First-principles data

C$_{3}$H$_{12}$AlN (R3m, no. 160) was studied in rVV10, where its heat of formation equals -0.16 eV/atom. lanthanum tantalate (LaTaO$_{4}$) (I4$_{1}$/a, no. 88) (external pressure of 20 GPa) was studied in PET-OMat-S (machine-learned potential), where its V/N equals 12.4 Å^3/atom. Experiment gives LaTaO4 (Cmc21) at ambient pressure a volume of 13.63 Å³/atom (diffraction). VW3N5 (Cm) was studied in DFT (PBEsol), where its electronic density of states near the Fermi level (within about 0.2 eV) equals 0.445 states/eV per atom. Within DFT (PBEsol), the yttrium gallium selenide Y$_{2}$Ga$_{2}$Se (R$\bar{3}$m, no. 166) (under biaxial strain of +3% in the (0001) plane) is found to have a V/N of 22.2 Å^3/atom. Within DFT (PBEsol), Cu$_{2}$S$_{4}$SiSr (P$\bar{4}$2c, no. 112) is found to have a V/N of 20.6 Å^3/atom. Within DFT (PBEsol), the Zr-Ni-Cd compound ZrNi$_{2}$Cd$_{3}$ (P6/mmm, no. 191) (in the unit cell of ZrNi$_{2}$Zn$_{3}$) is found to have a theoretical VBM–CBM gap of 0.00 eV. Fe$_{6}$Ge$_{4}$Si$_{2}$Zr (P6/mmm, no. 191) was studied in DFT-LDA (remark: doubtful), where its electronic density of states near the Fermi level (within about 0.4 eV) equals 0.954 states/eV per atom and its maximum local spin moment equals 1.276 Bohr magnetons. Cs2NiIClBr2 (Pm) was studied in r2SCAN+rVV10, where its theoretical lowest direct band-gap energy E$_{dir}$ equals 0.897 eV. AlO$_{6}$SiTa (P4$_{2}$nm, no. 102) was studied in evGW@r2SCAN, where its theoretical lowest direct band-gap energy E$_{dir}$ equals 5.111 eV. Within r2SCAN meta-GGA, the Mg-Zr-Co compound MgZrCo$_{2}$ (Fm$\bar{3}$m, no. 225) is found to have an elastic tensor component C$_{44}$ of 86.55 GPa, a Poisson's ratio (Voigt–Reuss–Hill average) of 0.258, a longitudinal wave speed c$_{L}$ in a polycrystal of 6.139 km s⁻¹, a polycrystalline shear wave velocity of 3.506 km s⁻¹ and a Debye temperature from elastic constants of 477.4 K. Within PBEsol+DMFT, MgO$_{10}$P$_{2}$V$_{2}$ (C2/m, no. 12) is found to have a largest persistent d-electron local moment in the paramagnet of 1.033 Bohr magnetons and a highest instantaneous on-site magnetic moment of the d electrons of 1.588 Bohr magnetons. Within r2SCAN meta-GGA, the scandium silver sulfide ScAgS$_{2}$ (P3m1, no. 156) is found to have an electron band mass of 0.93 m₀. MnRh (Pm-3m) was studied in DFT (PBEsol), where its magnetic moment per atom equals 2.03 μ_B/atom. the V-Co compound V$_{11}$Co (Immm, no. 71) ([001] axis strained uniaxially by -1.2%) was studied in HSE06 hybrid DFT, where its electronic density of states near the Fermi level (within about 0.4 eV) equals 0.836 states/eV per atom, its energy difference ΔE with respect to the unstrained lattice equals 1.035 meV atom⁻¹ and its longitudinal stress in uniaxial tension (+) or compression (−) equals -2.049 GPa. GeNb$_{4}$Pd$_{4}$Si$_{3}$ (Pm, no. 6) was studied in r2SCAN meta-GGA, where its a-axis lattice constant equals 6.492 angstrom, its b-axis lattice constant equals 3.762 angstrom, its lattice constant c equals 7.503 angstrom, its ρ$_{calc}$ equals 8.647 g/cm3, its mean nearest-neighbour (NN) spacing equals 2.509 angstrom and its lattice angle β of the conventional cell equals 90.02 degrees. Within SevenNet-0 (machine-learned potential), the yttrium rhodium indium germanide YRh$_{2}$InGe (P4/nmm, no. 129) is found to have a heat of formation of -0.80 eV/atom. Ag$_{2}$BeSiTe$_{4}$ (I$\bar{4}$2m, no. 121) was studied in HSE06 hybrid DFT, where its theoretical VBM–CBM gap equals 0.84 eV. the rubidium potassium silver antimonide Rb$_{3}$K$_{2}$AgSb$_{2}$ (R$\bar{3}$m, no. 166) was studied in PET-OMAD-S (machine-learned potential) (remark: without LO-TO splitting), where its top zone-centre optical mode equals 181 cm^-1. Within PET-OMat-S (machine-learned potential), the lead mercury tin sulfide Pb$_{2}$Hg$_{3}$SnS$_{6}$ (P3m1, no. 156) is found to have a V/N of 23.9 Å^3/atom. Within HSE06 hybrid DFT, aluminum sulfide (Al$_{2}$S$_{3}$) (I4$_{1}$md, no. 109) is found to have a V/N of 24.0 Å^3/atom. the magnesium mercury zinc sulfide Mg$_{3}$HgZn$_{2}$S$_{6}$ (P1, no. 1) (ordered P1 structure with 50% unlike-atom pairs) was studied in WC (remark: doubtful: it includes the strain energy of another functional's geometry), where its relative energy vs. the Cm ordering with 33% heteroatomic pairs equals -2.030 meV atom⁻¹. Within LAK, the Au-Cu compound Au$_{3}$Cu (Pmmn, no. 59) (remark: doubtful: it includes the strain energy of another functional's geometry) is found to have an energy relative to the Pm$\bar{3}$m phase of 2.69 meV atom⁻¹. Within r2SCAN meta-GGA, CoGeNi$_{3}$Si$_{3}$ (R3, no. 146) (under biaxial strain of -1.5% in the (0001) plane) is found to have a V/N of 11.1 Å^3/atom. Ag2HgGeS4 (I-42m) was studied in SCAN, where its heat of formation equals -0.27 eV/atom. Within PET-OMAD-S (machine-learned potential), the mercury lead tin sulfide Hg$_{2}$Pb$_{3}$SnS$_{6}$ (P3m1, no. 156) is found to have a frequency of the lowest Γ-point optical mode (negative values denote imaginary frequencies) of -59.95 cm^-1. CNb$_{3}$Sb (Cmcm, no. 63) was studied in DFT (PBEsol), where its electronic density of states near the Fermi level (within about 0.2 eV) equals 0.594 states/eV per atom. the Cr-Pd compound CrPd$_{8}$ (I4/mmm, no. 139) (AFM stacking of FM (101) layers) was studied in rVV10, where its magnetic moment per atom equals 0.00 μ_B/atom. Cu$_{4}$Ge$_{2}$SSe$_{4}$Te (Cm, no. 8) (-3% (010) biaxial strain, out-of-plane dimension fixed) was studied in HSE06 hybrid DFT, where its mean nearest-neighbour (NN) spacing equals 2.331 angstrom, its shortest center-to-vertex distance in the Te coordination polyhedron equals 2.499 angstrom and its largest Te–ligand distance in the first coordination shell equals 2.593 angstrom. Within HSE06+D3(BJ), Zr2I5Br (Amm2) is found to have an electron band mass of 0.79 m₀. Within HSE06+D3, arsenic pentachloride (AsCl$_{5}$) (C2/m, no. 12) is found to have a theoretical VBM–CBM gap of 2.30 eV. Within r2SCAN meta-GGA, the Ta-Ir-Co compound TaIr$_{2}$Co (Amm2, no. 38) is found to have a bulk modulus of 321 GPa. Within r2SCAN+SOC, the yttrium scandium carbide Y$_{3}$Sc$_{3}$C$_{2}$ (C2, no. 5) is found to have a V/N of 22.6 Å^3/atom.